Calculations on CsSc₁₃Ti₆Se₁₀S₂₂ in No. 10 with DFT (PBEsol) yield a volume of 24.8 Å³/atom.

With r2SCAN+rVV10, we obtain for NaCr₄Ru(CO)₂₀(C₂HNF₂)₃(CN)F₂ in No. 1 a volume of 13.8 Å³/atom.

Calculations on TlSiAsO₆ in No. 149 with r2SCAN+rVV10 yield a volume of 10.4 Å³/atom.

Calculations on Sc₅Se₄S in No. 87 with r2SCAN meta-GGA yield a volume of 19.9 Å³/atom.

Calculations on Zn₂AuAlS₄ in No. 166 with r2SCAN meta-GGA yield a volume of 19.8 Å³/atom.

Calculations on AgPa3O8 in P-3m1 with r2SCAN+rVV10 yield a volume of 13.5 Å³/atom.

Calculations on lepidocrocite (FeO(OH)) in No. 36 with r2SCAN+U yield a volume of 9.3 Å³/atom. In the lab, FeO(OH) (Cmc21) shows a volume of 9.31 Å³/atom (diffraction).

Calculations on InGaP₂ in No. 26 with HSE06 hybrid DFT yield a volume of 22.9 Å³/atom.

With r2SCAN+U, we obtain for FeTaO4 in C2/m a volume of 12.8 Å³/atom.

With r2SCAN meta-GGA, we obtain for YFe₄P₂ in No. 136 a volume of 13.9 Å³/atom.

Calculations on K2S2 in P-62m with r2SCAN+rVV10 yield a volume of 29.8 Å³/atom.

With r2SCANh, we obtain for CeY₂Nb₃O₁₂ in No. 15 a volume of 12.7 Å³/atom.